Calculated properties

Ag2CoSn (space group P4/nmm) by GGA-PBE -> density of states within about 0.2 eV of the Fermi level 0.456 states/eV per atom
InNaSe (space group P4/mmm) by GGA-PBE -> elastic Debye temperature 169.8 K
SnSiO4 (space group I-4m2) by rigid-ion Morse (force field) -> lowest optical phonon at the zone centre (negative if imaginary) 43.37 cm⁻¹
InMn4Nd7Si12 (space group P4/m) by GGA-PBE -> formation energy -0.52 eV/atom
NbZrPb2O6 (space group P4mm), under biaxial strain of +2.4% in the (001) plane, other dimensions fixed by SevenNet-l3i5 (machine-learned potential) -> energy relative to the unstrained cell 14.74 meV/atom, mean in-plane stress, positive in tension 6.270 GPa
PbNa (space group P4/mmm) by MACE-MPA-0 (machine-learned potential) -> elastic constant C44 14.15 GPa, Poisson's ratio (Hill average) 0.290, longitudinal speed of sound in a polycrystal 2.475 km/s, transverse speed of sound in a polycrystal 1.345 km/s, elastic Debye temperature 145.1 K
YScO3 (yttrium scandate) (space group P3m1) by GGA-PBE (remark: without LO-TO splitting) -> highest zone-center phonon 543 cm-1
perovskite rubidium manganese fluoride, under biaxial strain of -4.5% in the (001) plane, other dimensions fixed by GGA-PBEsol (remark: doubtful) -> hole mass (harmonic mean over directions) 2.347 m_e, energy relative to the unstrained cell 39.33 meV/atom
AuMg3 (space group P6_3/mmc) by r²SCAN -> volume 19.9 Å³/atom [experiment: volume 19.72 Å³/atom (diffraction)]
ZrSr2CAs4 (space group C2/m) by PET-MAD-S 1.6 (machine-learned potential) (remark: without LO-TO splitting) -> highest zone-center phonon 246 cm-1
CaTa2O6 (calcium metatantalate) (space group P4_2/mnm), under biaxial strain of +2.4% in the (100) plane, other dimensions fixed by GGA-PBE -> mean distance to the nearest neighbour 2.060 Å, shortest distance from Ta to its first shell of neighbours 2.022 Å, longest distance from Ta to its first shell of neighbours 2.050 Å
PtK2C2 (space group P-3m1) by PW91 (remark: doubtful) -> hole mass (harmonic mean over directions) 0.499 m_e